[r²SCAN] Tl6SiGeF14 (space group Cmmm): calculated E_gap = 3.92 eV
[LDA (VWN)] Li3FeN2 (space group #72): calculated E_gap = 0.00 eV
[HSE06@PBE] CaAl2Si2-type BaMg2As2 (space group P-3m1): calculated E_gap = 1.70 eV
[GGA-PBE] TiVMoN3 (space group #156), at 4 gigapascals: calculated E_gap = 0.00 eV
[HSE] ScBiFe2O6 (space group #146): calculated E_gap = 2.97 eV
[HSE06@PBE] Ga3P2As (space group #8), Imm2 ordering: calculated E_gap = 2.07 eV
[HSE06@PBE] SnSSe, 2D slab, uniaxial strain εxx = +1.2%, x ∥ shortest lattice vector: calculated E_gap = 1.61 eV
[vdW-DF-cx] Ag2TlSe2 (space group #139): calculated E_gap = 0.00 eV
[HSE06@PBE] orthorhombic MgSiN2 (space group Pna21), -2% biaxial strain in the (100) plane: calculated E_gap = 5.70 eV; vs experiment: unstrained MgSiN2 (Pna21): band gap = 5.6 eV (X-ray emission and absorption)
[HSE06@PBE] CdSn2GeO4 (space group #8), at 4.5 gigapascals: calculated E_gap = 1.28 eV
[HSE] α-Bi2O3 (space group P21/c): calculated E_gap = 3.30 eV; vs experiment: band gap = 2.8 eV (α, monoclinic)
[r²SCAN] Mo3Ru5 (space group Pmm2): calculated E_gap = 0.00 eV
[HSE06@PBE] InAlO3 (space group #161): calculated E_gap = 4.03 eV
[HSE] ordered Ge0.5Si0.5CrSe3 (space group #146): calculated E_gap = 1.48 eV
[HSE06@PBE] ordered Sn0.25Ge0.5Si0.25O2 (space group #143), at 10 gigapascals: calculated E_gap = 5.01 eV
[HSE06@PBE] CsI (space group Fm-3m), +3% biaxial strain in the (001) plane, other dimensions held: calculated E_gap = 4.78 eV; vs experiment: unstrained CsI (Pm-3m): band gap = 6.2 eV
[rVV10] K2InBiI6 (space group Fm-3m) (remark: doubtful: the gap is so narrow that the bands may be crossed or inverted): calculated E_gap = 0.11 eV
[PBE+D3(BJ)] MoNbSe4 (space group #187), at 4 gigapascals: calculated E_gap = 0.00 eV
[r²SCAN] GeSi3C3Sn (space group #8) (remark: doubtful: the gap is so narrow that the bands may be crossed or inverted): calculated E_gap = 0.11 eV
[LDA] In4N3As (space group #38), -1% biaxial strain parallel to (010): calculated E_gap = 0.00 eV
[LDA] ordered In0.75Ga0.25Te0.5Se0.5 (space group #156), -4.5% [1-100] uniaxial strain, lateral dimensions fixed: calculated E_gap = 0.25 eV
[GLLB-SC] GaAl2N3 (space group #164), +1.2% biaxial strain parallel to (10-10): calculated E_gap = 4.62 eV; vs experiment: GaAl2N3 (alloy, P63mc): band gap = 4.87 eV (film, optical transmittance and reflectance)
[GGA-PBEsol] CuIn2Sn2 (space group #15), -4.5% [010] uniaxial strain, lateral dimensions fixed: calculated E_gap = 0.00 eV
[revPBE] ordered Ge0.5Sn0.5PbC (space group #156): calculated E_gap = 0.00 eV